First-principles data

InAl₄P₃As₂ [R3m]
functional: GGA-PBE
lattice constant a: 4.019 Å
lattice constant c: 49.24 Å
density: 3.366 g/cm³
mean distance to the nearest neighbour: 2.418 Å
shortest distance between two atoms: 2.369 Å

WMoSe₄ [P6̄m2], under +2.4% of biaxial strain in the (0001) plane
functional: LDA
theoretical widest gap near the Fermi level: 0.676 eV
theoretical gap between filled and empty levels: 0.676 eV
lab value: Mo0.5W0.5Se2 (monolayer, P63/mmc): optical gap = 1.57 eV (monolayer, 300 K, photoluminescence)